compound; space group; method; ΔH_f [eV/atom]; lab value
perovskite BaZrS3; Pnma; r2SCAN+rVV10; -2.16; -
TaFe4Ir; F-43m; r²SCAN; -0.15; -
La11Ir4In9; Cmmm; r²SCAN; -0.75; -
lanthanum metaborate; C2/c; HSE; -2.89; -
LaFe2Ge2; I4/mmm; r²SCAN; -0.44; -
HgIn4P4S; R3m; r²SCAN; -0.36; -
TbCrTeO6; P-31c; r2SCAN+U; -2.41; -
Dy2Mo3O12; P-421m; r2SCANh; -2.71; -
Nd3Pd6Sb5; Pmmn; r²SCAN; -0.95; -
Hf6PtC4; C2/m; r2SCAN+rVV10; -0.76; -
wurtzite-stannite CZGS; Pmn21; r2SCAN+rVV10; -0.56; -
ScRh2Sn2; Pmmn; r²SCAN; -0.77; -
BiAsSe3; Pnma; HSE06+D3; -0.24; -
Heusler ErCu2In; -; GGA-PBEsol; -0.35; -
Mg2AgAlPo4; I-42m; r²SCAN; -0.48; -
LiMnVF6; P321; r2SCAN+U; -3.13; -
Zn2VO4; Imma; r2SCAN+U; -2.02; -
HgZn2Te3; Imm2; r2SCAN+rVV10; -0.41; -
β-GeSe2; P21/c; r2SCAN+D4; -0.30; formation enthalpy = -102 kJ/mol (by combustion calorimetry in fluorine)
Ca2Ni3O8; C2/m; r²SCAN; -1.70; -
ordered CdTe0.5Se0.5; R3m; r2SCAN+rVV10; -0.60; -
TeSO4; Cc; r2SCAN+rVV10; -1.11; -
GaGe2As; I-42d; r2SCAN+rVV10; -0.05; -
SrHf3N4; P63/mmc; GGA-PBEsol; -1.71; -